PbSrLi₂Sb₂ (P-3m1, #164) by r²SCAN → theoretical minimum vertical band gap 1.108 eV
hydrogen iodide (Cmc2₁, #36), under 1 GPa pressure by TASK → theoretical minimum vertical band gap 4.833 eV
SnCaP₂ (I-42d, #122) by HSE → theoretical minimum vertical band gap 2.181 eV, hole eff. mass (directional harmonic avg.) 0.462 m_0
Ca₄N₂HCl (R-3m, #166) by TASK → theoretical minimum vertical band gap 3.459 eV
HfSnS3Se (Pm), on the lattice of TiSnS3Se by r2SCAN+D3(BJ) (remark: doubtful: the gap is so narrow that the bands may be crossed or inverted) → theoretical minimum vertical band gap 1.222 eV
ceria (CeO2) (Fm-3m), -2.4% biaxial strain in the (001) plane, other dimensions held by HSEsol → theoretical minimum vertical band gap 3.918 eV; vs experimental value: unstrained CeO2 (fluorite, Fm-3m): smallest direct gap 3.37 eV (powder, diffuse reflectance)
Sc2InAlN4 (Pm) by DSH → theoretical minimum vertical band gap 3.564 eV
HfSSe (Pnma) by DD-RSH-CAM → theoretical minimum vertical band gap 1.659 eV
SnPb₃S₄ (R-3m, #166) by PBEsol0+SOC (remark: doubtful: the k-mesh, or the interpolation on it, may be too coarse) → theoretical minimum vertical band gap 0.253 eV
Ba₄N₂HCl (R-3m, #166) by HSE → theoretical minimum vertical band gap 2.047 eV, hole eff. mass (directional harmonic avg.) 1.534 m_0, Voigt–Reuss–Hill shear modulus 19.95 GPa, Hill Young's modulus E_H 51.06 GPa, elastic stiffness constant C11 69.39 GPa, elastic stiffness constant C12 28.42 GPa
Bi₂GeO₅ (Cmc2₁, #36) by HISS → theoretical minimum vertical band gap 4.496 eV; vs experimental value: Bi2GeO5 (orthorhombic, Cmc21): optical gap 3.35 eV (powder, nanostructure, from absorption edge near 370 nm, nanosheet microflowers, UV-vis diffuse reflectance)
InCaBr₃ (Cmcm, #63) by evGW0@PBEsol → theoretical minimum vertical band gap 4.948 eV
AlN (F-43m), +0.75% uniaxial strain along [111] by HSE → theoretical minimum vertical band gap 5.491 eV; vs experimental value: AlN (F-43m): smallest direct gap 5.93 eV (film, spectroscopic ellipsometry)
CaCu2SiSe4 (I-42m), on the lattice of CaCu2SiS4 by HSE → theoretical minimum vertical band gap 2.488 eV
C₄N₆ (Cmce, #64) by HSE06+D3(BJ) → theoretical minimum vertical band gap 3.067 eV
Al₃GaAs₃Sb (R3m, #160) by r2SCAN-L → theoretical minimum vertical band gap 0.917 eV
HgMg₅Se₄Te₂ (P3m1, #156) by SCAN0 → theoretical minimum vertical band gap 2.177 eV
AlGa₃PAs₃ (Pmm2, #25), (001)-plane biaxial strain: +1.5%, cell clamped out of plane by revM06 → theoretical minimum vertical band gap 3.078 eV
Ca2LaTaO6 (C2/m), +3.38% shear strain between [100] and [010] by r2SCAN+D3(BJ)+SOC → theoretical minimum vertical band gap 4.163 eV
α-tungsten hexachloride, under 2 GPa pressure by rVV10 → theoretical minimum vertical band gap 1.382 eV
Ga₂GeSe (I-42d, #122), under 4 GPa pressure by revM06 → theoretical minimum vertical band gap 2.977 eV
Mg₂H₂O₃ (P-3m1, #164), uniaxial strain ∥ [11-20]: -1% by r2SCAN+D3(BJ) → theoretical minimum vertical band gap 4.877 eV
ordered In₀.₄Al₀.₆N (R3m, #160), biaxial ε_∥ = +2%, (0001) plane by HSE → theoretical minimum vertical band gap 2.144 eV
Cs2NaInI4 (P2/m), +2% biaxial strain in the (001) plane by TASK (remark: doubtful: the run may have ended in a false, metastable or unconverged electronic or spin state) → theoretical minimum vertical band gap 4.444 eV
Cd₃ZnS₂Te₂ (Fmm2, #42) by r²SCAN → theoretical minimum vertical band gap 0.969 eV
TlK₂AsI₆ (R3, #146) by HSE → theoretical minimum vertical band gap 1.872 eV
chalcopyrite CuBSe2 (I-42d) by HSE → theoretical minimum vertical band gap 2.415 eV
Hg₂Pb₄Se₄TeS (Cm, #8) by HSE12 → theoretical minimum vertical band gap 1.219 eV, hole eff. mass (directional harmonic avg.) 0.379 m_0
2H-silver aluminate, [11-20]–[0001] shear strain: +1.12% by HSE → theoretical minimum vertical band gap 4.145 eV
CsRbZn2Sb2 (P-3m1), on the lattice of CsRbZn2As2 by HSE → theoretical minimum vertical band gap 1.081 eV
AlGa₄P₃Sb₂ (R3m, #160) by HISS → theoretical minimum vertical band gap 0.678 eV, hole eff. mass (directional harmonic avg.) 0.206 m_0
Ta2O5 (Pmmn) by DD-r2SCANH → theoretical minimum vertical band gap 5.220 eV; vs experimental value: Ta2O5 (Amm2): band gap 4.0 eV (powder, diffuse reflectance)